Computed values

TiMo$_{3}$Si$_{2}$C$_{6}$ (P3m1), +1.5% uniaxial strain along [0001], other dimensions held by GGA-PBEsol (remark: without LO-TO splitting) → top optical phonon 739 cm-1
Ge$_{2}$BiSbTe$_{5}$ (Cm) by LDA (remark: doubtful: it includes the strain energy of another functional's geometry) → energy of formation -0.04 eV/atom
Cs$_{2}$KInI$_{4}$ (P2/m) by mBEEF → volume 52.8 Å³/atom
BaZnAuGa2 (Imm2) by GGA-PBEsol (remark: without LO-TO splitting) → top optical phonon 175 cm-1
Ba$_{2}$Ag$_{2}$SeTeBr$_{2}$ (P4mm) by LDA (remark: doubtful: it includes the strain energy of another functional's geometry) → energy of formation -1.37 eV/atom
Mg$_{2}$SiO$_{4}$ (Cmc2$_{1}$) by r²SCAN (remark: without LO-TO splitting) → top optical phonon 899 cm-1; vs experiment: Mg2SiO4 (spinel, Fd-3m): highest zone-centre phonon = 837 cm⁻¹ (powder, micro-Raman)
HgScAu$_{2}$Si$_{2}$ (P$\bar{6}$m2) by OFR2 → density of states within about 0.2 eV of the Fermi level 0.311 states/eV per atom
TaNb3W2C3 (P3m1) by OFR2 → density of states within about 0.2 eV of the Fermi level 0.384 states/eV per atom
Li$_{2}$O (P4$_{2}$/mnm), -3.6% biaxial strain in the (110) plane, other dimensions held by r2SCAN+D3(BJ)-ATM (remark: without LO-TO splitting) → top optical phonon 799 cm-1; vs experiment: unstrained Li2O (antifluorite, Fm-3m): highest zone-centre phonon = 520 cm⁻¹ (powder, Raman spectroscopy)
HfMoS2Te2 (P3m1) by rVV10 → energy of formation -0.73 eV/atom
TaV$_{3}$Zn$_{2}$C$_{2}$ (P3m1) by r2SCAN+SOC → volume 12.5 Å³/atom
Ti$_{5}$Al (Cmmm) by WC → density of states within about 0.2 eV of the Fermi level 1.309 states/eV per atom
SrMgPt2Ga4 (Amm2) by OFR2 (remark: doubtful: it includes the strain energy of another functional's geometry) → energy of formation -0.63 eV/atom
SiGe$_{9}$ (I$\bar{4}$m2) by GGA-PBEsol (remark: without LO-TO splitting) → top optical phonon 388 cm-1
Au2In2BiSb (P-4m2) by LDA → density of states within about 0.2 eV of the Fermi level 0.354 states/eV per atom
Sn$_{3}$Si$_{7}$ (I$\bar{4}$m2), -1.5% uniaxial strain along [110] by r²SCAN → volume 23.9 Å³/atom
Li$_{3}$MgZn$_{6}$Al$_{2}$ (R3m) by r²SCAN → energy of formation -0.17 eV/atom
beta-Ga$_{2}$O$_{3}$ (C2/m), +3% biaxial strain in the (010) plane by GFN1-xTB (tight binding) → energy relative to the unstrained cell 14.34 meV/atom, mean in-plane stress, positive in tension 6.457 GPa
Hf$_{2}$InC MAX phase (P6$_{3}$/mmc), at 16 GPa by HSE → density of states within about 0.2 eV of the Fermi level 0.196 states/eV per atom
PtS2 (P63mc) by LDA → volume 17.8 Å³/atom; vs experiment: PtS2 (P-3m1): volume = 18.26 Å³/atom (diffraction)
SrLa$_{2}$Se$_{4}$ (Fd$\bar{3}$m) by r2SCAN+D3(BJ) → mean electronic relative permittivity 4.828, long-wavelength refractive index (mean over directions) 2.197, birefringence (extraordinary less ordinary index) 0.000
Pb$_{4}$CdS$_{3}$Se$_{2}$ (I4mm) by r2SCAN-L → volume 26.8 Å³/atom
Nb$_{5}$Ni (Cmmm) by r²SCAN → lattice constant a 4.571 Å, lattice constant b 13.32 Å, lattice constant c 3.303 Å, density 8.640 g/cm³, mean distance to the nearest neighbour 2.723 Å, shortest distance from Ni to its first shell of neighbours 2.721 Å
wurtzite AlP (P63mc) by GGA-PBEsol → volume 20.4 Å³/atom